Calculated properties

trigonal Cs2MoI3Br3 in P-3m1, (0001)-plane biaxial strain: -1% by DFT (r2SCAN) -> volume 38.8 Å³/atom
trigonal InGaPSb in P3m1 by DFT (PBEsol) -> volume 26.9 Å³/atom
TaPt3Se8 in C2/m, at 2 GPa by HSE06+D3(BJ) -> volume 19.6 Å³/atom
tetragonal AuGaCl4 in I-4 by DFT (r2SCAN) -> volume 27.7 Å³/atom
C2H6Cd in P21/c, at 6 GPa by optPBE-vdW -> volume 8.2 Å³/atom; vs expt.: C2H6Cd (P21/c) at ambient pressure: volume = 11.16 Å³/atom (150 K, diffraction)
tetragonal Ti4Mn3Fe in P4/mmm, (100)-plane biaxial strain: +1% by DFT (r2SCAN) -> volume 13.1 Å³/atom
LaPtGe2 in Cmcm, +3.6% uniaxial strain along [010] by SevenNet-l3i5 (machine-learned potential) -> volume 21.7 Å³/atom
tetragonal SrCu2GeS4 in I-42m by DFT (PBEsol) -> volume 19.9 Å³/atom; vs expt.: SrCu2GeS4 (P32): volume = 20.81 Å³/atom (diffraction)
orthorhombic Ta3W2Mo3 in Pmmm, (001)-plane biaxial strain: -1% by MACE-MPA-0 (machine-learned potential) -> volume 16.4 Å³/atom
rhombohedral MgLa2MoO6 in R-3 by DFT (PBEsol) -> volume 12.3 Å³/atom
tetragonal LiZn2GaS4 in I-42m by hybrid DFT (HSE06) -> volume 19.9 Å³/atom
ZnAc2O4 in I4/mmm, +0.5% biaxial strain in the (001) plane by hybrid DFT (HSE06) -> volume 14.9 Å³/atom
cubic TaCu2 in Fd-3m, (110)-plane biaxial strain: +1.6% by DFT (PBEsol) -> volume 13.5 Å³/atom
Na2BePbP2 in P3m1 by PET-OMAD-S (machine-learned potential) -> volume 21.4 Å³/atom
rhombohedral Pd6Se in R-3m, +2% uniaxial deformation along [1-100] by DFT (PBEsol) -> volume 14.9 Å³/atom
rhombohedral BeCu4S5 in R3m, (11-20)-plane biaxial strain: -1% by MACE-MPA-0 (machine-learned potential) -> volume 17.1 Å³/atom
cubic K4Ta3NbO12 in Im-3m by DFT (r2SCAN) -> volume 12.8 Å³/atom
FeV2S6 in C2/m by rev-vdW-DF2 -> volume 16.8 Å³/atom
tetragonal Sr2Ir4CuSb3 in P-4m2 by DFT (PBEsol) -> volume 20.5 Å³/atom
rhombohedral Sc3WHf3N8 in R-3m by DFT (PBEsol) -> volume 11.6 Å³/atom
La2Ir3RhGe4 in P-4m2 by DFT (LDA) -> volume 18.0 Å³/atom
tetragonal SrMg2InGe in I4mm by PET-OMAD-S (machine-learned potential) -> volume 24.9 Å³/atom
YCu7O12 in Im-3 by DFT (PBEsol) -> volume 9.4 Å³/atom
tetragonal CoNi2Ga in P4/mmm, (001)-plane biaxial strain: -3% by SevenNet-l3i5 (machine-learned potential) -> volume 11.2 Å³/atom